Ca3Pt2(211) surface (space group P4/mbm)
functional: r²SCAN
surface energy: 0.84 J/m²

GdAl23GeSi5O48 (space group Pm)
functional: r²SCAN
shear modulus: 110 GPa
Young's modulus: 279 GPa

BiAuO2 (space group P-1)
functional: r²SCAN
formation energy: -0.77 eV per atom

Li2AgSb(110) surface (space group F-43m)
functional: r²SCAN+rVV10
surface energy: 0.67 J/m²

Gd2Ge2O7 (space group P1)
functional: r²SCAN
volume: 13.0 Å³ per atom
observed: volume 13.02 Å³/atom (diffraction)

KLi2AgP2O7 (space group C222_1), species: O2
functional: r²SCAN+rVV10
energy to give off O2: 3.37 eV per molecule
mass that the first step gives off as O2: 3.1 %

WO3 (space group Cc)
functional: r²SCAN+U
density: 5.70 g/cm³
energy above competing phases: 25 meV/atom
observed: WO3 (monoclinic, P21/c): density 7.2 g/cm³

Ta2CdC (space group R-3m)
functional: PBEsol
density: 13.25 g/cm³
energy above competing phases: 70 meV/atom
states at Fermi level: 0.36 per eV per atom

Ru2TiAl(001) surface (space group Pmma), sites: 2
functional: RPA, on RPBE's structures
adsorption energy of CO in the RPA: -1.71 eV

TiTeO5 (space group P21/c)
functional: HSE06
calculated least direct gap: 3.79 eV

ScHfAsP (space group P63/mmc)
functional: r²SCAN+rVV10
calculated band gap: 0.00 eV

ZrWC2(10-10) surface (space group P6_3/mmc)
functional: r²SCAN
work function: 3.86 eV

Mg3Zr4N7 (space group R3m)
functional: r²SCAN
net magnetic moment: 0.00 μB per atom

MnP-type RhSi
functional: r²SCAN
density: 7.96 g/cm³
energy above competing phases: -49 meV/atom
cohesive energy: 5.90 eV/atom
states at Fermi level: 0.27 per eV per atom
observed: density 8.071 g/cm³ (MnP type, X-ray density)

Ba3ZnO (space group Cmcm)
functional: r²SCAN
volume: 32.6 Å³ per atom

Na3CuNb4O12 (space group R-3)
functional: r²SCAN
volume: 12.4 Å³ per atom